{"formula": "tetragonal OsAl", "sg": "No. 129", "xc": "PBE", "net magnetic moment μ [μB per atom]": 0.00}
{"formula": "monoclinic Ag3RhCl6", "sg": "No. 14", "xc": "HSE06", "calculated minimum direct band gap [eV]": 2.52}
{"formula": "orthorhombic BaPaOsIr", "sg": "No. 59", "xc": "r²SCAN", "net magnetic moment μ [μB per atom]": 0.00}
{"formula": "monoclinic MgTeO4", "sg": "No. 13", "xc": "r2SCAN+rVV10", "net magnetic moment μ [μB per atom]": 0.00}
{"formula": "trigonal Ba4Cu2S3", "sg": "No. 164", "xc": "PBE", "net magnetic moment μ [μB per atom]": 0.00}
{"formula": "monoclinic Li2BeSiO4", "sg": "No. 7", "xc": "DD-r2SCANH", "minimum direct energy gap less the fundamental gap with the dielectric-dependent hybrid DD-r²SCANH [eV]": 0.29}
{"formula": "rhombohedral Na2Cd3Cl8", "sg": "No. 166", "xc": "r2SCAN+rVV10", "net magnetic moment μ [μB per atom]": 0.00}
{"formula": "trigonal KB4O6Br", "sg": "No. 143", "xc": "r²SCAN", "cell volume per atom [Å³/atom]": 19.3}
{"formula": "tetragonal CaLaS2F", "sg": "No. 129", "xc": "HSE06", "calculated minimum direct band gap [eV]": 2.21}
{"formula": "MoAlB MAB phase", "sg": "Cmcm", "experiment": "volume = 11.61 Å³/atom (diffraction)", "xc": "r2SCAN+rVV10", "cell volume per atom [Å³/atom]": 11.5}
{"formula": "diamond (C) containing 10^19 B atoms/cm³, synthesized in 10^−1 bar of hydrogen at 1700 °C and subsequently heat-treated at 600 °C", "xc": "VASP (PBEsol)", "remark": "hydrogen from H2 or its compound with the anion, whichever gives it the lower chemical potential; an upper limit", "log₁₀ of the concentration of compensating charges in cm⁻³": 12}
{"formula": "rock-salt MgS", "sg": "No. 225", "experiment": "density = 2.68 g/cm³ (cubic, theoretical density), cohesive energy = 185 kcal/mol, or 4.01 eV per atom (six-coordinate structure)", "xc": "r2SCAN+rVV10", "ρ [g/cm3]": 2.68, "energy above the convex hull of competing phases [meV atom⁻¹]": -846, "cohesion energy [eV/atom]": 4.15}
{"formula": "(110)-oriented cubic Pt3In7 surface", "sg": "No. 229", "xc": "PBE", "vacuum work function [eV]": 4.05}
{"formula": "monoclinic Y2Ta2O7Cl2", "sg": "No. 12", "xc": "G0W0 from r2SCAN", "smallest direct energy gap from single-shot GW with r²SCAN orbitals and eigenvalues [eV]": 5.51, "offset of the smallest direct gap above the band gap in G0W0 starting from r2SCAN [eV]": 0.29}
{"formula": "monoclinic Ca3Y2O6", "sg": "No. 5", "xc": "r²SCAN", "enthalpy of formation [eV/atom]": -3.42}
{"formula": "rhombohedral PbZn2TiO6", "sg": "No. 146", "xc": "r2SCAN+rVV10", "cell volume per atom [Å³/atom]": 11.1}
{"formula": "Ir on Si(110)", "xc": "PBEsol", "interface separation work (W_sep) [J/m^2]": 6.70}
{"formula": "trigonal CsZr2P3", "sg": "No. 164", "xc": "r2SCAN+rVV10", "cell volume per atom [Å³/atom]": 23.8}
{"formula": "3 × 10¹⁶ cm⁻³ doped, 1 µm thick GaP layer", "xc": "PBEsol", "energy above the parent binary compounds [meV atom⁻¹]": 0.0}
{"formula": "SrZnOS", "sg": "P63mc", "xc": "r²SCAN", "calculated minimum direct band gap [eV]": 3.13}
{"formula": "SrCaSn", "sg": "Pnma", "xc": "HSE06", "calculated minimum direct band gap [eV]": 0.67}
{"formula": "KTh2Si6", "sg": "P-3m1", "xc": "PBE", "net magnetic moment μ [μB per atom]": 0.00}
{"formula": "rhombohedral Zr2CBr2", "sg": "No. 166", "xc": "rev-vdW-DF2", "enthalpy of formation [eV/atom]": -1.34}
{"formula": "tetragonal YRu2Si2", "sg": "No. 139", "xc": "r²SCAN", "calculated band-gap energy [eV]": 0.00}
{"formula": "CsPt2Zn", "sg": "Cmmm", "xc": "PBE", "enthalpy of formation [eV/atom]": -0.29}
{"formula": "cubic Sr2CuFeO6", "sg": "No. 225", "xc": "r2SCAN+U", "ρ [g/cm3]": 5.75, "energy above the convex hull of competing phases [meV atom⁻¹]": 75, "density of states at the Fermi level [per eV per atom]": 0.36}
{"formula": "tetragonal Tl2AlF5", "sg": "No. 123", "xc": "HSE06", "calculated band-gap energy [eV]": 4.83}
{"formula": "Na2ZnO2", "sg": "Ibam", "case": "element: Na, temperature: 600, vacancies: 2", "xc": "PET-MAD corrected by r2SCAN, by classical dynamics", "log₁₀ of the 600 K Na ionic conductivity σ (Na vacancy fraction 2%, may be an upper limit) [log₁₀ of S/cm]": -0.35, "Na diffusion activation energy Ea (2% of Na sites vacant, MD with a DFT-corrected MLIP) [eV]": 0.08}
{"formula": "NpAs2", "sg": "P4/nmm", "case": "(001) surface", "xc": "RPBE", "RPBE adsorption energy of H [eV]": 0.02}
{"formula": "rhombohedral Tl2O", "sg": "No. 166", "xc": "HSE06", "calculated band-gap energy [eV]": 0.91}
{"formula": "trigonal Ni3BiSb2Te", "sg": "No. 156", "xc": "r²SCAN", "ρ [g/cm3]": 8.78, "energy above the convex hull of competing phases [meV atom⁻¹]": 5, "cohesion energy [eV/atom]": 3.58, "density of states at the Fermi level [per eV per atom]": 0.37}
{"formula": "(110)-oriented tetragonal Zr2Rh2Pb surface", "sg": "No. 127", "xc": "RPBE", "RPBE adsorption energy of N [eV]": -1.25}